First-principles data

Within r2SCAN+rVV10, BiZnO2Cl (P4mm) is found to have a density of 6.43 g/cm3 and a cohesion energy of 3.74 eV per atom.
Within GGA-PBE, CeCoIn5 (P4/mmm) is found to have an incompressibility of 66 GPa. Measurements on CeCoIn5 (P4/mmm) find a bulk modulus of 72.8 GPa.
Ba4O3I2 (Ibam) was studied in r²SCAN, where its density equals 4.95 g/cm3, its decomposition energy (negative if stable) equals -22 meV per atom and its cohesion energy equals 4.76 eV per atom.
Within r²SCAN, BaGaSn (P63mc) is found to have a cell volume per atom of 32 Å³/atom.
Within r²SCAN, Cu4Mn7O16 (C2221) is found to have a formation enthalpy of -1.7 eV per atom.
Within HSE, LiMgAlF6 (P2) is found to have a computed band gap of 10.2 eV.
Ba3SrCa2W2O12 (P1) was studied in GW (G0W0@r2SCAN), where its computed band gap equals 4.9 eV.
Within GGA-PBE, NaB2F7 (C2) is found to have a formation enthalpy of -2.9 eV per atom.
Within r²SCAN, ordered W0.5Mo0.5O3 (Pc) is found to have a formation enthalpy of -2.2 eV per atom.
Within r2SCAN+rVV10, ZnBe3Se4 (P-43m) is found to have a cell volume per atom of 18 Å³/atom.
SmAu2Ge2 (P2_1/m) was studied in r²SCAN, where its density equals 11.26 g/cm3 and its N(EF) equals 0.27 per eV per atom.
Within r2SCAN+rVV10, AcAuSn (P6_3mc) is found to have a formation enthalpy of -0.9 eV per atom.